When an isolated sheet of ordered W0.5Mo0.5Te2 is calculated with HSE, the computed band gap E_g is 1.64 eV. We ran PBE+U on Pb2FeTa6O18 [Cm] and found that its ΔH_f is -2.94 eV per atom. When a sheet of In2Ga4Se3S3 (+3% uniaxial strain along a shortest lattice vector) is calculated with GGA-PBEsol (remark: doubtful), the smallest first-neighbour distance of gallium is 2.306 Å. When Mo2Cr [P-3m1] is calculated with WC+SOC (remark: doubtful), the mean carrier speed at the Fermi energy is 4.860 10⁵ m/s. When ZnSn3O4 [P4mm] is calculated with PBE+D3(BJ), the ρ_calc is 5.856 g/cm³, the average nearest-neighbour interatomic distance is 2.157 Å, the cell length a is 3.871 Å, the c-axis lattice parameter is 9.188 Å and the mean bond length between the Zn site and its 4 nearest neighbours is 2.008 Å. We ran MACE-MPA-0 (machine-learned potential) on MgCu4O5 [I-4] and found that its elastic stiffness c44 is 36.33 GPa. We ran GGA-PBEsol on HfZr3C3N [R3m] and found that its density of states N(E) averaged over approximately E_F ± 0.2 eV is 0.173 states/eV per atom. When Ba2LaFe3O9 [P-3m1] (uniaxial strain ∥ [11-20]: -2%) is calculated with PET-OMat-S (machine-learned potential), the volume is 12.5 Å^3/atom. We ran DFT-LDA on ZrNb2IrSi4 [Pm] (remark: doubtful: it includes the strain energy of another functional's geometry) and found that its ΔH_f is -0.60 eV per atom. When PtAgCuAl [Pmmm] is calculated with EAM (force field) (remark: doubtful: it relaxed to a cell whose proportions differ from the given one's by over 8%), the lowest zone-centre optic mode frequency (negative when imaginary) is 106.7 cm-1. When Al3O4 [Imma] is calculated with MACE-MPA-0 (machine-learned potential) (remark: doubtful: it relaxed to a cell whose proportions differ from the given one's by over 8%), the lowest zone-centre optic mode frequency (negative when imaginary) is 203.1 cm-1. We ran SevenNet-l3i5 (machine-learned potential) on ZrTi2V2N5 [Immm] and found that its lowest zone-centre optic mode frequency (negative when imaginary) is -119.1 cm-1. When GeSi4C5 [I-4] is calculated with GGA-PBEsol, the lowest zone-centre optic mode frequency (negative when imaginary) is 276.9 cm-1, the mean electronic dielectric constant ε_∞ is 7.286 and the direction-averaged n(0) is 2.699. We ran GFN1-xTB (tight binding) on an isolated sheet of WSSe (+3% in-plane uniaxial strain perpendicular to the shortest lattice vector, other dimensions fixed) and found that its strain energy is 8.884 meV atom⁻¹ and its 2D uniaxial stress σ (positive in tension) is 3.006 N/m. When ε-indium(III) sulfide is calculated with GLLB-SC, the computed min. direct gap is 1.461 eV. Experiment gives In2S3 (β, I41/amd) a smallest direct gap of 2.0 eV (300 K, optical). When In2AlN3 [Immm] is calculated with GGA-PBEsol, the volume is 11.2 Å^3/atom. We ran GGA-PBEsol on TaNbCN [R3m] and found that its density of states N(E) averaged over approximately E_F ± 0.2 eV is 0.294 states/eV per atom, its mean carrier speed at the Fermi energy is 7.786 10⁵ m/s, its unscreened plasma energy averaged over polarisation directions is 7.069 eV, its free-carrier plasma energy in the ab plane is 7.992 eV, its c-axis Drude plasma frequency is 4.705 eV and its ρ_0λ averaged over transport directions is 8.582 10⁻¹⁶ Ω m². We ran GW (G0W0@PBE) on cesium iodide (CsI) [Fm-3m] ((001) in-plane biaxial strain of +3%, no out-of-plane cell relaxation) and found that its computed band gap E_g is 5.87 eV. As measured, unstrained CsI (Pm-3m) has a band gap of 6.14 eV (9 K, three-photon spectroscopy). When W2CrMoO12 [Imm2] is calculated with GGA-PBEsol (remark: doubtful), the average electron effective mass is 8.89 mₑ. When NbW3S7Se [Pm] is calculated with LAK (remark: doubtful: it includes the strain energy of another functional's geometry), the ΔH_f is -0.86 eV per atom. When ordered Ga0.5Al0.5Sb [R3m] is calculated with GGA-PBEsol, the cell length a is 4.339 Å, the c-axis lattice parameter is 21.25 Å, the ρ_calc is 4.893 g/cm³, the average nearest-neighbour interatomic distance is 2.652 Å, the smallest first-neighbour distance of antimony is 2.649 Å and the d_max from Sb to its first coordination shell is 2.668 Å. When WMoSe2Te2 [P-6m2] (+2.25% [1-100] uniaxial strain, lateral dimensions fixed) is calculated with HSE06@PBE, the computed band gap E_g is 1.03 eV. When rutile TiO2 [P42/mnm] (+2% uniaxial strain along [001]) is calculated with GFN1-xTB (tight binding), the computed band gap E_g is 1.45 eV. Measurements on unstrained TiO2 (rutile, P42/mnm) find a band gap of 3.0 eV (direct). When InSbTe3 [R3m] is calculated with PBE+D3(BJ), the volume is 30.8 Å^3/atom.